Computed values

compound, space group, case, theory, remark, result, experiment
Cs2CdPbBr6, "Fm-3m, cubic", "(001) plane strained biaxially by +2%, remaining dimensions unchanged", PBE+D3(BJ), -, orientationally averaged effective hole mass (harmonic average) 0.564 m0; strain energy 5.277 meV per atom; average in-plane stress (tensile positive) 1.052 GPa, -
SnC (tin carbide), "F-43m, cubic", lattice fixed to that of TiC, PBEsol, -, orientationally averaged effective hole mass (harmonic average) 0.297 m0; GH 81.99 GPa; E_VRH 226.7 GPa; C11 377.2 GPa; C12 293.2 GPa, -
cubic cesium lead tribromide, -, external pressure of 4.5 GPa, revPBE+SOC, doubtful: the gap is so narrow that the bands may be inverted, orientationally averaged effective hole mass (harmonic average) 0.045 m0, "CsPbBr3 (Pnma) at ambient pressure: hole mass 0.24 m_e (single crystal, angle-resolved photoelectron spectroscopy)"
Sc3InN4, "Pm-3m, cubic", -, mBJ, -, orientationally averaged effective hole mass (harmonic average) 0.611 m0, -
ZrSi7C8, "P3m1, trigonal", -, LDA, -, orientationally averaged effective hole mass (harmonic average) 0.926 m0, -
W2Mo2S7Se, Pm, -2% uniaxial strain along [010], WC, -, orientationally averaged effective hole mass (harmonic average) 0.744 m0, -
Ga2BAl3N6, "P31m, trigonal", biaxially strained by +1% in the (0001) plane, LDA, -, orientationally averaged effective hole mass (harmonic average) 0.588 m0, -
Cu2InGaO4, "P-3m1, trigonal", -, PBE, doubtful, orientationally averaged effective hole mass (harmonic average) 3.244 m0, -
SnTeO4, "Pnma, orthorhombic", -, r²SCAN+rVV10, -, orientationally averaged effective hole mass (harmonic average) 1.778 m0, -
In3PAs2, Imm2, -, r²SCAN, -, orientationally averaged effective hole mass (harmonic average) 0.077 m0, -
Na2SnPbI6, "P4/mmm, tetragonal", -, PBEsol, -, orientationally averaged effective hole mass (harmonic average) 0.051 m0, -
NaI, Pm-3m, -, PW91, -, orientationally averaged effective hole mass (harmonic average) 0.765 m0, -
W2Mo2S5Se3, Pm, +2.4% uniaxial strain along [100], PBE+D3(BJ), -, orientationally averaged effective hole mass (harmonic average) 0.746 m0; strain energy 6.394 meV per atom; longitudinal stress in uniaxial tension (+) or compression (−) 4.673 GPa, -
Ga8P5As3, "Pm, monoclinic", -, r²SCAN+rVV10, -, orientationally averaged effective hole mass (harmonic average) 0.205 m0, -
B2AlP2Sb, "P3m1, trigonal", -, PBE, -, orientationally averaged effective hole mass (harmonic average) 0.278 m0; GH 70.27 GPa; E_VRH 170.6 GPa; C11 195.7 GPa; C12 45.72 GPa, -
Sc7InN8, "P2/m, monoclinic", external pressure of 3 GPa, PBE, -, orientationally averaged effective hole mass (harmonic average) 0.430 m0, -